Calculated properties

When the scandium gold gallium germanide Sc3AuGa3Ge2 in P-62m, hexagonal is calculated with DFT-LDA, the calculated energy gap is 0.00 eV.
Measurements on Ti6O (P-31c) find a volume of 15.49 Å³/atom (diffraction). We ran GFN1-xTB (tight binding) on the titanium oxide Ti6O in P-31c, trigonal and found that its cell volume per atom is 15.8 Å^3/atom.
When FeCo2Ga (Fm-3m) is measured, the saturation moment per atom is 1.26 μB. When Heusler FeCo2Ga is calculated with BEEF-vdW, the net spin moment is 1.26 Bohr magnetons per atom.
We ran PBEsol+D3 on Ga2InB2As5 in Imm2 (remark: doubtful: it includes the strain energy of another functional's geometry) and found that its heat of formation is -0.02 eV/atom.
When Ti3Ru2NiGa2Al in Amm2, orthorhombic is calculated with SevenNet-0 (machine-learned potential), the K0 is 151 GPa.
When KGeBiI6 in P312, trigonal is calculated with HSE06 hybrid DFT (remark: doubtful), the orientationally averaged effective hole mass (harmonic average) is 5.660 mₑ.
Experimentally, MgSiO3 (Pnma) has a shear modulus of 184.2 GPa (bridgmanite), a Poisson's ratio of 0.224 (300 K, isotropic average from Brillouin data of Yeganeh-Haeri), a longitudinal speed of sound of 10.94 km/s (perovskite, 298 K, isotropic average), a transverse speed of sound of 6.69 km/s (bridgmanite) and a Debye temperature of 1094 K (perovskite, 298 K, from elastic constants, from room-temperature elastic moduli). Experimentally, MgSiO3 (phase not stated) has a Young's modulus of 90 GPa (ceramic). When bridgmanite (MgSiO3) in Pnma is calculated with rigid-ion Morse (force field), the G_VRH is 121.7 GPa, the VRH Young's modulus is 312.4 GPa, the Poisson's ratio (Voigt–Reuss–Hill average) is 0.284, the longitudinal wave speed cL in a polycrystal is 10.25 km s⁻¹, the isotropic aggregate VS is 5.629 km s⁻¹ and the Debye temperature (elastic) is 908.9 K.
We ran r2SCAN meta-GGA on Ca2Pb4Se3S3 in P2/m, monoclinic and found that its heat of formation is -1.23 eV/atom.
When NbCrMo2C2N2 in P-3m1, trigonal is calculated with MACE-MPA-0 (machine-learned potential), the G_VRH is 154.9 GPa, the VRH Young's modulus is 409.2 GPa, the elastic stiffness coefficient c11 is 568.8 GPa, the elastic stiffness coefficient c12 is 245.8 GPa, the elastic stiffness coefficient c13 is 269.1 GPa and the elastic stiffness coefficient c33 is 756.5 GPa.
We ran r2SCAN meta-GGA on Sc4SiGe3 in Cm, monoclinic and found that its K0 is 100 GPa.
When the cobalt zinc tin silicide Co2Zn2SnSi in Amm2, orthorhombic is calculated with MACE-MPA-0 (machine-learned potential), the G_VRH is 54.97 GPa, the VRH Young's modulus is 143.1 GPa, the Poisson's ratio (Voigt–Reuss–Hill average) is 0.301, the longitudinal wave speed cL in a polycrystal is 5.218 km s⁻¹, the isotropic aggregate VS is 2.783 km s⁻¹ and the Debye temperature (elastic) is 371.9 K.
When the strontium lanthanum selenide Sr3LaSe4 in Cmmm, orthorhombic is calculated with MACE-MPA-0 (machine-learned potential), the cell volume per atom is 30.2 Å^3/atom.
When unstrained Cu6Fe2SnS8 (P-4m2) is measured, the volume is 18.22 Å³/atom (diffraction). When the copper iron tin sulfide Cu6Fe2SnS8 in P-4m2, tetragonal ((001) in-plane biaxial strain of -1.5%) is calculated with DFT (PBEsol) (remark: not the ground state), the cell volume per atom is 16.9 Å^3/atom.
When Cu2AgIn4 intermetallic in R-3m, rhombohedral is calculated with HSE06 hybrid DFT, the calculated energy gap is 0.00 eV.
We ran MACE-MPA-0 (machine-learned potential) on the vanadium chromium germanide V3Cr3Ge2 in R32, rhombohedral and found that its K0 is 200 GPa.
We ran rMS-RPBEl on CoNiGe2Si2 in R3m, rhombohedral (+3% biaxial strain parallel to (0001), zero out-of-plane strain) and found that its calculated energy gap is 0.00 eV.
When AlGaSSe2 in Cm, monoclinic (Cm chemical order, 57% hetero-pairs) is calculated with PET-OMAD-S (machine-learned potential), the K0 is 30 GPa.
We ran DFT (PBEsol) on Tl4SnSe8 in R3m and found that its cell volume per atom is 28.7 Å^3/atom.
We ran PET-OMat-S (machine-learned potential) on ScTaRu in Pmmm (remark: without LO-TO splitting) and found that its highest Γ-point phonon frequency is 303 1/cm.
We ran PET-OMat-S (machine-learned potential) on LaMn2Sn2 intermetallic in I4/mmm, tetragonal and found that its heat of formation is -0.24 eV/atom.
We ran HSE06 hybrid DFT on the chromium sulfide CrS in P63/mmc, hexagonal (remark: not the ground state; doubtful) and found that its N(E) within ~0.2 eV of EF is 0.306 states/eV per atom.
When Eu3HgSTe3 in R3m, rhombohedral ((11-20) in-plane biaxial strain of +2%) is calculated with DFT (PBEsol), the strain perpendicular to the (11-20) plane is -1.794 %.
We ran HSE03 on WIrNi4 intermetallic in F-43m, cubic ((001) in-plane biaxial strain of -1.5%) and found that its N(E) within ~0.2 eV of EF is 0.493 states/eV per atom.
We ran MACE-MPA-0 (machine-learned potential) on LaPt4Al2 intermetallic in I4/mmm, tetragonal and found that its G_VRH is 28.29 GPa, its VRH Young's modulus is 79.46 GPa, its elastic stiffness coefficient c11 is 194.9 GPa, its elastic stiffness coefficient c12 is 154.3 GPa, its elastic stiffness coefficient c13 is 72.03 GPa and its elastic stiffness coefficient c33 is 258.7 GPa.
We ran optB88-vdW on LuHBrI in P-3m1, trigonal and found that its G_VRH is 20.45 GPa, its VRH Young's modulus is 51.33 GPa, its elastic stiffness coefficient c11 is 99.25 GPa, its elastic stiffness coefficient c12 is 26.50 GPa and its elastic stiffness coefficient c13 is 11.82 GPa.
We ran HSE06 hybrid DFT on the strontium iron aluminum selenide SrFeAlSe4 in P4/nbm, tetragonal and found that its calculated energy gap is 1.68 eV.
When LuFeNO in P4/mmm (spins parallel) is calculated with HISS (remark: doubtful), the calculated energy gap is 1.40 eV.
We ran DFT (PBEsol) on YSb2 in P4/nmm and found that its cell volume per atom is 26.6 Å^3/atom.
When the copper gallium telluride Cu3GaTe4 in I-42m, tetragonal is calculated with DFT (PBEsol), the minimum optical phonon frequency ω_min at the Γ point (imaginary modes negative) is 59.74 1/cm.
We ran MACE-MPA-0 (machine-learned potential) on PbGe3O8 in C2/m, monoclinic and found that its G_VRH is 94.86 GPa, its VRH Young's modulus is 239.8 GPa, its Poisson's ratio (Voigt–Reuss–Hill average) is 0.264, its longitudinal wave speed cL in a polycrystal is 6.479 km s⁻¹, its isotropic aggregate VS is 3.670 km s⁻¹ and its Debye temperature (elastic) is 548.5 K.
When BaLi2O2 in I41/amd is calculated with MACE-MPA-0 (machine-learned potential), the minimum optical phonon frequency ω_min at the Γ point (imaginary modes negative) is -49.37 1/cm.
When MgTi3Co4 in R-3m is calculated with DFT-LDA (remark: doubtful: it includes the strain energy of another functional's geometry), the heat of formation is -0.35 eV/atom.